Calculated properties

Task: estimate the r2SCAN meta-GGA result for tetragonal CaWO4.
Answer: elastic constant C44 34.07 GPa, Poisson's ratio (Hill average) 0.303, longitudinal speed of sound in a polycrystal 4.710 km/s, transverse speed of sound in a polycrystal 2.505 km/s and elastic Debye temperature 354.5 K
Measurements on CaWO4 (I41/a) find a C44 of 34 GPa (single crystal, 293 K), a Poisson's ratio of 0.299 (tetragonal, 293 K, Hill average of measured adiabatic single-crystal elastic constants), a longitudinal speed of sound of 4.616 km/s (tetragonal, 293 K, Hill average of single-crystal elastic constants), a transverse speed of sound of 2.466 km/s (tetragonal, 293 K, Hill average of single-crystal elastic constants) and a Debye temperature of 349.1 K (tetragonal, 293 K, from elastic constants, Hill average of single-crystal elastic constants).

Task: estimate the RPBE result for orthorhombic OsPtO4 in Cmmm.
Answer: volume 11 Å³ per atom

Task: estimate the PET-OMAD-S (machine-learned potential) result for cubic Hf6ZrInN8 in Fm-3m.
Answer: shear modulus (Hill average) 141.2 GPa, Young's modulus (Hill average) 358.0 GPa, highest zone-centre vibration of the computed cell 565.5 cm⁻¹, energy of mixing from Hf3ZrN4 and Hf3InN4 in the Pm-3m structure 14.83 meV/atom, Poisson's ratio (Hill average) 0.268 and longitudinal speed of sound in a polycrystal 5.980 km/s

Task: estimate the DFT (PBEsol) result for tetragonal GaSn7Ge8 in P-4m2 (two widely spaced dopants) (remark: doubtful).
Answer: density of states within about 0.4 eV of the Fermi level 0.191 states/eV per atom and interaction energy of the pair (negative for attraction) 0.297 eV

Task: estimate the DFT (PBE) result for the (110) surface of Ti2MoAl in Fm-3m (4.4 Å film).
Answer: density of states within about 0.2 eV of the Fermi level 1.540 states/eV per atom

Task: estimate the PBE+D3(BJ) result for In3GaTeSe3 in P3m1.
Answer: calculated gap between filled and empty levels 0.050 eV

Q: What does DFT (PBE) give for the (10-10) surface plane of trigonal Rb2SnF6 in P-3m1 (21.4 Å slab)?
A: The surface energy is 0.2 J/m².

Q: What does PBE+D3 give for the (110) surface plane of cubic ordered K0.5Rb0.5Au in Fm-3m (14.5 Å slab)?
A: The surface energy is 0.4 J/m².

Task: estimate the AM05 result for triclinic ordered Hf0.25Zr0.75O2 in P1 (remark: doubtful: it includes the strain energy of another functional's geometry).
Answer: energy of mixing from HfO2 and ZrO2 in the Pca21 structure 0.074 meV/atom

Task: estimate the DFT (PBEsol) result for a neutral S-on-Al antisite in GaAlS3 in R3c (40-atom cell).
Answer: mean outward shift of the defect site's first shell of neighbours 0.068 Å and largest shift of a host atom 0.220 Å

Q: What does r2SCAN meta-GGA give for the (010) surface of Hf3Zr2N5 in Immm (4.5 Å film)?
A: The density of states within about 0.2 eV of the Fermi level is 0.445 states/eV per atom.

Task: estimate the PBE+D3 result for the (11-20) surface plane of trigonal ordered Cd0.5Hg0.5Te in P3m1 (6.9 Å slab).
Answer: electron affinity 3.8 eV

Q: What does DFT (PBE) give for the (010) surface of WP2 in Cmc21 (5.5 Å film)?
A: The work function is 5.2 eV.

Task: estimate the r2SCAN+D4 result for zinc-blende GaAs.
Answer: volume 22 Å³ per atom
Experimentally, it has a volume of 22.59 Å³/atom (diffraction).

Q: What does DFT (PBEsol) give for a neutral N interstitial in fluorite-type CoSi2 in Fm-3m (48-atom cell, from the pure elements)?
A: The formation energy is 1.8 eV.

Q: What does DFT (PBEsol) give for the (010) surface of Co3Al4 in Cm (5.4 Å film)?
A: The mean distance to the nearest neighbour is 2.334 Å, the distance between the film's outermost nuclei is 4.257 Å and the shortest distance between two atoms is 2.266 Å.

Q: What does DFT (PBE) give for a thin film exposing the (110) face of CoFe (ca. 8 Å thick, outermost iron exchanged for titanium)?
A: The calculated band gap is 0.0 eV.

Task: estimate the rSCAN result for the (11-20) surface plane of rhombohedral Ge2SiC in R3m (7.1 Å slab).
Answer: density of states within about 0.2 eV of the Fermi level 0.170 states/eV per atom

Task: estimate the rev-vdW-DF2 result for the (100) surface plane of monoclinic Pd2Au3 in C2/m (8.1 Å slab) (remark: doubtful).
Answer: density of states within about 0.2 eV of the Fermi level 0.575 states/eV per atom

Task: estimate the r2SCAN meta-GGA result for trigonal In2GaAl3N6 in P31m.
Answer: hole mass (harmonic mean over directions) 0.540 m_e, shear modulus (Hill average) 93.82 GPa, Young's modulus (Hill average) 240.0 GPa, highest zone-centre vibration of the computed cell 726.8 cm⁻¹, energy of mixing from GaAlN2 and InAlN2 in the P3m1 structure -5.234 meV/atom and Poisson's ratio (Hill average) 0.279

Task: estimate the DFT-LDA result for a neutral interstitial O atom in hexagonal ordered Mo0.5W0.5S2 in P-6m2 (24-atom cell, μi = μi(pure element)) (remark: doubtful: it includes the strain energy of another functional's geometry).
Answer: formation energy 1.0 eV

Q: What does r2SCAN meta-GGA give for the (100) surface of InGaS3 in C2/m (8.0 Å film)?
A: The mean distance to the nearest neighbour is 2.356 Å, the distance between the film's outermost nuclei is 8.213 Å and the shortest distance between two atoms is 2.237 Å.

Task: estimate the DFT (PBEsol) result for tetragonal BaSrRuO4 in I4mm.
Answer: density of states within about 0.2 eV of the Fermi level 0.521 states/eV per atom

Q: What does PBE0@PBE give for the (001) surface plane of tetragonal MgTa2O6 in P42/mnm (9.2 Å slab)?
A: The electron affinity is 3.9 eV.